First-principles data

Q: What does MACE-MPA-0 (machine-learned potential) give for YCuO3 (space group Pbcm)?
A: The average volume per atom is 12.7 Å³ per atom.

Task: estimate the DFT (r2SCAN) result for TaVPt8 (space group #65) (remark: doubtful: the k-mesh, or the interpolation on it, may be too coarse).
Answer: electronic density of states near the Fermi level (within about 0.2 eV) 1.067 states/eV per atom

Task: estimate the PBEsol+DMFT result for Co4FePtNi12 (space group #2) (-2% [100] uniaxial strain).
Answer: maximum dynamically screened moment of a d shell in the paramagnetic state 2.412 Bohr magnetons and largest instantaneous d-electron local moment 2.686 Bohr magnetons

Task: estimate the DFT (r2SCAN) result for Hf3Ta2N5 (space group #12) (+2.4% biaxial strain parallel to (001)).
Answer: electronic density of states near the Fermi level (within about 0.2 eV) 0.288 states/eV per atom, E(ε) − E(0) 21.60 meV/atom and half-trace of the in-plane stress tensor (compression negative) 12.47 GPa

Task: estimate the rev-vdW-DF2 result for CdI2-type silicon disulfide (shear strain of +6.75% between the [0001] and [11-20] directions).
Answer: E(ε) − E(0) 2.834 meV/atom and tangential stress 0.725 GPa

Q: What does PBEsol+DMFT give for CrMn2AlB4 (space group Pmmm)?
A: The maximum dynamically screened moment of a d shell in the paramagnetic state is 0.602 Bohr magnetons, the largest instantaneous d-electron local moment is 1.934 Bohr magnetons and the m*/m_band is 1.619.

Task: estimate the optPBE-vdW result for Mg3Pt2Cd2 (space group #166).
Answer: formation energy -0.50 eV/atom

Task: estimate the DFT-PBEsol result for Ir2HgGa (space group P42/mmc).
Answer: average volume per atom 15.4 Å³ per atom

Task: estimate the DFT (LDA) result for Ba4Pt (space group #221).
Answer: bulk modulus K 29 GPa

Task: estimate the DFT (LDA) result for SnMoSe4 (space group #8) (at 2 GPa).
Answer: electronic density of states near the Fermi level (within about 0.2 eV) 0.370 states/eV per atom

Q: What does HISS give for CH6F6N3Bi (space group #166)?
A: The calculated band gap is 3.12 eV.

Task: estimate the LAK result for Cr2ZnN (space group #194) (remark: doubtful: it includes the strain energy of another functional's geometry).
Answer: formation energy 0.15 eV/atom

Q: What does revM06 give for rock-salt yttrium nitride (-0.8% biaxial strain parallel to (110))?
A: The average volume per atom is 14.5 Å³ per atom.
As measured, unstrained YN (Fm-3m) has a volume of 14.50 Å³/atom (diffraction).

Q: What does hybrid DFT (HSE06) give for Li2PtH6 (lithium hexahydridoplatinate(IV)) (space group #225) (-2% [110] uniaxial strain)?
A: The average volume per atom is 8.1 Å³ per atom.

Q: What does DFT (LDA) give for NaCrTe2 (space group P-3m1)?
A: The G_VRH is 25.10 GPa, the isotropic Young's modulus in the Voigt–Reuss–Hill (VRH) scheme is 63.40 GPa, the elastic modulus C11 is 88.11 GPa, the elastic modulus C12 is 29.44 GPa, the elastic modulus C13 is 27.86 GPa and the elastic modulus C33 is 61.29 GPa.

Q: What does HSE06+D3 give for CH4N2Se (space group #26) (same cell size and shape as CH4N2S) (remark: doubtful: a control may not isolate what it is meant to, or may not be quite as described)?
A: The calculated band gap is 3.98 eV.

Q: What does vdW-DF2 give for PdNiInSn (space group P4mm) (-1.2% uniaxial strain along [001])?
A: The electronic density of states near the Fermi level (within about 0.2 eV) is 0.461 states/eV per atom and the mean Fermi velocity ⟨vF⟩ is 6.213 10⁵ m/s.

Q: What does PET-OMAD-S (machine-learned potential) give for Cd3PtAu2 (space group #123)?
A: The average volume per atom is 17.7 Å³ per atom.

Task: estimate the hybrid DFT (HSE06) result for TaNb2Mo3 (space group #139) (I4/mmm atomic arrangement with 56% mixed pairs) (remark: doubtful: it includes the strain energy of another functional's geometry).
Answer: formation energy -0.16 eV/atom

Task: estimate the GW (G0W0 from r²SCAN) result for La2TaNbO8 (space group #3) (shear strain of +2.25% between the [100] and [010] directions).
Answer: calculated band gap 5.39 eV

Q: What does DFT (r2SCAN) give for C15 NbCo2 (space group Fd-3m) (-3.6% uniaxial strain along [111], other dimensions held) (remark: doubtful)?
A: The E(ε) − E(0) is 25.01 meV/atom.

Q: What does DFT (r2SCAN) give for HfV2C2 (space group #71)?
A: The electronic density of states near the Fermi level (within about 0.2 eV) is 0.336 states/eV per atom.

Task: estimate the HSE12s+SOC result for L10 TiIr.
Answer: electronic density of states near the Fermi level (within about 0.2 eV) 0.594 states/eV per atom and mean Fermi velocity ⟨vF⟩ 5.489 10⁵ m/s

Task: estimate the r²SCAN-L result for Ag2WBr6 (space group #148).
Answer: 589 nm reflectivity 17.85 %, n at 589 nm 2.131, k at 589 nm 0.757, n at 193 nm 2.261 and k at 193 nm 0.901

Task: estimate the hybrid DFT (HSE06) result for NpAl3 (space group #221) (+4.5% [110] uniaxial strain) (remark: not the ground state; doubtful; without LO-TO splitting).
Answer: ω_max(Γ) 263 cm-1

Q: What does PET-OMat-S (machine-learned potential) give for PdHgIn4 (space group #123)?
A: The bulk modulus K is 43 GPa.

Q: What does SevenNet-0 (machine-learned potential) give for Ru2Pt7 (space group #162) (remark: without LO-TO splitting)?
A: The ω_max(Γ) is 194 cm-1.

Q: What does optPBE-vdW give for rhombohedral NiLa2MnO6?
A: The formation energy is -2.72 eV/atom.

Q: What does DFT (r2SCAN) give for AgZnTe2 (space group I-42d) (+3% uniaxial strain along [110])?
A: The average volume per atom is 29.8 Å³ per atom.

Task: estimate the hybrid DFT (HSE06) result for Mg4ZrAg5 (space group #123) (+1% biaxial strain parallel to (110)).
Answer: calculated band gap 0.00 eV

Task: estimate the LMBJ result for BaCa3Ge4O12 (space group #6) (-1.2% biaxial strain parallel to (100)).
Answer: calculated band gap 3.15 eV

Task: estimate the HSE06+D3(BJ) result for C12H12Br2Cl2AuN2 (space group P-1) (+2.4% uniaxial strain along [100]).
Answer: electronic density of states near the Fermi level (within about 0.4 eV) 0.091 states/eV per atom